| Formula | Space group | System | experiment | Theory | Result |
|---|---|---|---|---|---|
| LiI | Fm3̄m | -1% [001] uniaxial strain | unstrained LiI (Fm-3m): volume = 27.00 Å³/atom (diffraction) | DFT-PBE | volume 27.6 Å³ per atom |
| Au₅Ag | R32 | - | - | DFT (r2SCAN) | D(E) averaged from about 0.2 eV below to about 0.2 eV above EF 0.281 states/eV per atom; Drude plasma energy ħω_p averaged over directions 8.159 eV; ħω_p,ab 8.289 eV; c-axis Drude plasma frequency 7.894 eV; direction-averaged resistivity scaling figure of merit (ρ0λ) 9.556 10⁻¹⁶ Ω m²; bulk resistivity × MFP, basal plane 9.230 10⁻¹⁶ Ω m² |